HfZrBSi (P4/mmm)
functional: AM05
density of states within about 0.2 eV of the Fermi level: 0.386 states/eV per atom
mean Fermi velocity: 6.770 10⁵ m/s

PdTe2 (P-3m1)
functional: PBE
volume: 25.1 Å³ per atom
observed: volume = 23.90 Å³/atom (113 K, diffraction)

ScAu (Pm-3m)
functional: PET-OMAD-S (machine-learned potential)
volume: 18.9 Å³ per atom
observed: volume = 19.14 Å³/atom (diffraction)

rock-salt YS
functional: AM05
volume: 20.4 Å³ per atom
observed: volume = 20.65 Å³/atom (diffraction)